Crystal & Space group & System & Functional & Remark & Energy of formation [eV/atom] & experiment \\
\hline
hexagonal Y$_{3}$PdAl$_{5}$ & #189 & - & GGA-PBEsol & - & -0.68 & - \\
tetragonal TaW$_{3}$GeSi$_{7}$ & #99 & - & SCAN & doubtful: it includes the strain energy of another functional's geometry & -0.24 & - \\
rhombohedral Sn$_{2}$Te$_{3}$ & #166 & - & r²SCAN+rVV10 & - & -0.24 & - \\
NaSrBi & P-62m & - & HSE & - & -0.86 & - \\
antifluorite lithium oxide & - & - & MACE-MPA-0 (machine-learned potential) & - & -1.91 & formation enthalpy = -597.9 kJ/mol (cubic, 298.15 K) \\
Hf4N5 & I4/m & - & mBEEF & doubtful: it includes the strain energy of another functional's geometry & -1.81 & - \\
cubic Co$_{2}$FeSi & #221 & - & WC & doubtful: it includes the strain energy of another functional's geometry & -0.31 & Co2FeSi (Fm-3m): formation enthalpy = -154 kJ/mol, or -0.398 eV/atom (powder, 298 K, high-temperature direct synthesis calorimetry) \\
tetragonal TiWCu & #129 & - & r²SCAN & - & -0.13 & - \\
Sc6AlN7 & Immm & - & BEEF-vdW & doubtful: it includes the strain energy of another functional's geometry & -1.74 & - \\
Sr3SiO & Pnma & - & MACE-MPA-0 (machine-learned potential) & - & -1.38 & - \\
tetragonal LaNiAgSi$_{2}$ & #129 & - & GGA-PBEsol & - & -0.71 & - \\
orthorhombic ordered Sn$_{0.5}$Ge$_{0.5}$Te & #26 & atomically thin sheet, 1 layer & r²SCAN+rVV10 & - & 0.01 & - \\
Ti2W & P21/m & - & SevenNet-0 (machine-learned potential) & - & -0.17 & - \\
IrCoPtAl & P4mm & - & GGA-PBEsol & - & -0.43 & - \\
monoclinic MnPtSe$_{4}$ & #10 & - & DFT-LDA & doubtful: it includes the strain energy of another functional's geometry & -0.31 & - \\
hexagonal Mg$_{3}$Sc$_{3}$Pd$_{2}$Au & #189 & - & r²SCAN+SOC & doubtful: it includes the strain energy of another functional's geometry & -0.63 & - \\
monoclinic Co$_{3}$RuNi$_{4}$Si$_{4}$ & #6 & - & MACE-MPA-0 (machine-learned potential) & - & -0.48 & - \\
orthorhombic AgCu$_{5}$ & #38 & - & MACE-MPA-0 (machine-learned potential) & - & 0.07 & - \\
orthorhombic WMo$_{2}$Si$_{6}$ & #69 & - & SevenNet-0 (machine-learned potential) & - & -0.52 & - \\
tetragonal V$_{4}$Ru$_{4}$Ni$_{5}$ & #87 & - & GGA-PBEsol & - & -0.15 & - \\
rhombohedral Ba$_{2}$Pd$_{6}$GaAl & #148 & - & PET-OMat-S (machine-learned potential) & - & -0.61 & - \\
Ag5In & R32 & - & GGA-PBEsol & - & -0.05 & - \\
tetragonal Na$_{2}$H$_{4}$InO$_{4}$Cl & #129 & - & mBEEF & - & -1.48 & - \\
Pd3V2S8 & P-3m1 & - & rVV10 & - & -0.68 & - \\
PtAg3 & C2/m & - & DFT-LDA & doubtful: it includes the strain energy of another functional's geometry & 0.04 & - \\
monoclinic Ti$_{3}$CuGa$_{3}$ & #12 & - & MS1 & doubtful: it includes the strain energy of another functional's geometry & -0.43 & - \\
orthorhombic MgPt$_{3}$ & #65 & - & r²SCAN+SOC & doubtful: it includes the strain energy of another functional's geometry & -0.54 & MgPt3 (Pm-3m): formation enthalpy = -178 kJ/mol, or -0.461 eV per atom (at 298 K, by solution calorimetry) \\
tetragonal Cs$_{2}$RbIn$_{9}$ & #119 & - & DFT-LDA & doubtful: it includes the strain energy of another functional's geometry & -0.23 & - \\
Ta3W4N7 & P-6m2 & - & HSE & - & -0.53 & - \\
tetragonal Ca$_{2}$Sn$_{2}$AsP & #99 & - & BEEF-vdW & doubtful: it includes the strain energy of another functional's geometry & -0.73 & - \\
WMoIrAg & Pmma & - & OFR2 & doubtful: it includes the strain energy of another functional's geometry & 0.14 & - \\
monoclinic B$_{8}$P$_{2}$As$_{2}$BiSb$_{3}$ & #6 & - & GGA-PBEsol & - & 0.26 & - \\